| Crystal | Space group | System | Method | Calculated band gap Eg [eV] | experiment |
|---|---|---|---|---|---|
| Sn₆CoLa | P4/mmm | 0.5 GPa | DFT-PBEsol | 0.00 | - |
| ZnNiLa₂O₆ | R3̄ | - | DFT (LDA) | 0.91 | - |
| LaSO | Cmce | - | PBE0@PBE | 3.34 | optical gap 2.56 eV (the onset of absorption within the sulphur pairs, at an unstated temperature, by diffuse reflectance, on a powder) |
| GaSe₂ | P1 | uniaxial strain ∥ [100]: +2.4% | M08-HX | 4.05 | - |
| NbGe₂ (niobium digermanide) | Pnma | - | DFT-HSE06 | 0.00 | NbGe2 (P6222): band gap 0 eV (a metal, no gap) |
| PtSnHfS₆ | P312 | - | revPBE0 | 2.97 | - |
| C₁₄H₁₈Ag₂Cl₄As₂ | C2/m | - | HSE06+D3(BJ) | 0.00 | - |
| PtNiGe₄ | P2₁2₁2 | - | DFT-HSE06 | 0.00 | - |
| La3Ni2O7 | I4/mmm | - | DFT-HSE06 | 0.00 | - |
| Ga3AlN3Sb | Pm | - | DFT-HSE06 | 0.00 | - |
| Ag₇Mn | I4/mmm | - | DFT-r2SCAN | 0.00 | - |
| Li2ZnGeS4 | Ama2 | - | GW (G0W0@HSE06) | 4.57 | Li2ZnGeS4 (α, orthorhombic): band gap 4.07 eV |
| AlSrB₂O₆ | R3̄ | - | WC | 0.00 | - |
| In₂O₃ (indium oxide) | C2/m | 8 GPa | HLE16 | 1.82 | In2O3 (cubic bixbyite, Ia-3) at ambient pressure: band gap 2.7 eV (single crystal, photoemission) |
| In5AlGa2PAs7 | Pm | -1.5% biaxial strain in the (100) plane | GW (G0W0@HSE06) | 0.93 | - |
| C₇H₅Br₂NO₂ | P1̄ | 4.5 GPa | B3LYP | 3.90 | - |